DFT results

At the HSE06 level, a 2D form of CrAlBr₆ (with the lattice vectors of CrFeBr₆) shows a computed band gap of 3.34 eV.
At the LAK level, Ta₂C₃ (Pnma) shows a computed band gap of 0.00 eV.
According to B3PW91, Cd3HgS4 (P3m1) has a computed band gap of 1.74 eV.
Measurements on GaAlO3 (alloy, R-3c) find a band gap of 6.45 eV (film, XPS energy-loss onset). At the HSE06@PBE level, GaAlO₃ (R32) ((0001) biaxial strain, ε = +1%) shows a computed band gap of 5.62 eV.
According to r²SCAN+D3(BJ), ordered W₀.₂₅Mo₀.₇₅Se₂ (P6̄m2) (uniaxially strained by -0.5% along [11̄00]) has a computed band gap of 0.87 eV.
At the GGA-PBE level, ReRu₄Ir₃ (P3m1) shows a computed band gap of 0.00 eV.
At the r²SCAN+rVV10 level, ZrTi₆N₇ (R3̄m) shows a computed band gap of 0.00 eV.
According to SCAN, Ga₃B₃N₅Sb (P3m1) has a computed band gap of 0.00 eV.
According to GW (G0W0 from PBE), LiCuBr₂ (P4̄m2) ((001) biaxial strain, ε = +1.5%) has a computed band gap of 3.09 eV.
According to LDA, ordered Sc₀.₅Al₀.₅N (R3m) (external pressure of 1.5 GPa) has a computed band gap of 2.94 eV.
At the GFN1-xTB (tight binding) level, B₄NPAs₂ (Pmm2) (external pressure of 3 GPa) shows a computed band gap of 0.00 eV.
At the PBE0@PBE level, Li₂TeO₃ (Cc) ((100) biaxial strain, ε = +1%) shows a computed band gap of 4.49 eV.
According to r²SCAN, SnGeSi₂O₈ (C2) has a computed band gap of 4.11 eV.
According to GGA-PBEsol, CdZnHg2Te4 (P-42m) (+1% uniaxial strain along [001]) has a computed band gap of 0.00 eV.
Measurements on Mg0.2Zn0.8O (wurtzite, P63mc) find a band gap of 3.58 eV (film, 300 K, UV-Vis transmittance and reflectance). According to GGA-PBE, ordered Mg₀.₂Zn₀.₈O (R3m) has a computed band gap of 0.93 eV.
According to PBE0, Pb₃ZrTi₂O₉ (P4mm) (uniaxially strained by +1.6% along [001]) has a computed band gap of 3.90 eV.